DFT results

r2SCAN run on tetragonal KLaZrTiO6 (space group I-4), (001) biaxial strain, ε = -1.5% finished: lattice constant a = 5.538 angstrom, length of lattice vector c = 8.245 angstrom, density = 5.426 g/cm³, ⟨dNN⟩ = 2.097 angstrom, minimum first-shell coordination distance d_min of O = 1.944 angstrom, longest center-to-vertex distance in the O coordination polyhedron = 2.111 angstrom
PBE run on orthorhombic PtPd2 (space group Fmmm) finished: lattice constant a = 3.945 angstrom, b-axis lattice constant = 3.949 angstrom, length of lattice vector c = 11.84 angstrom, density = 14.70 g/cm³, ⟨dNN⟩ = 2.789 angstrom
PBE run on trigonal BeTaMoNi3 (space group P-3m1) finished: lattice constant a = 4.743 angstrom, length of lattice vector c = 7.465 angstrom
PBE run on monoclinic V6Mn2Fe9B5 (space group Cm) finished: lattice constant a = 10.75 angstrom, b-axis lattice constant = 7.514 angstrom, length of lattice vector c = 6.501 angstrom, conventional unit cell angle β = 120.3 deg
PBEsol run on tetragonal EuBi3 (space group P4/mmm), (001) biaxial strain, ε = -1.5% (remark: doubtful: the k-mesh, or the interpolation on it, may be too coarse) finished: lattice constant a = 4.822 angstrom, length of lattice vector c = 5.084 angstrom, ⟨dNN⟩ = 3.410 angstrom, minimum first-shell coordination distance d_min of Bi = 3.410 angstrom, longest center-to-vertex distance in the Bi coordination polyhedron = 3.503 angstrom
PBEsol run on AgIn (space group P4/mmm) finished: lattice constant a = 3.077 angstrom, length of lattice vector c = 4.185 angstrom, density = 9.335 g/cm³, ⟨dNN⟩ = 3.018 angstrom, minimum first-shell coordination distance d_min of Ag = 3.018 angstrom, longest center-to-vertex distance in the Ag coordination polyhedron = 3.077 angstrom
PBE run on tetragonal MoSiC2 (space group P-4m2), (001) biaxial strain, ε = +3% finished: lattice constant a = 3.235 angstrom, length of lattice vector c = 4.677 angstrom, density = 5.025 g/cm³, ⟨dNN⟩ = 1.971 angstrom, minimum first-shell coordination distance d_min of Mo = 2.050 angstrom, longest center-to-vertex distance in the Mo coordination polyhedron = 2.050 angstrom
PBEsol run on Sc3CoC4 (space group Immm) finished: lattice constant a = 3.399 angstrom, b-axis lattice constant = 4.288 angstrom, length of lattice vector c = 11.82 angstrom, density = 4.663 g/cm³, ⟨dNN⟩ = 1.860 angstrom [experiment: a = 3.395, b = 4.375, c = 11.997 Å (high-temperature orthorhombic, single crystal, 300 K, single-crystal X-ray diffraction, on the paper's own axes)]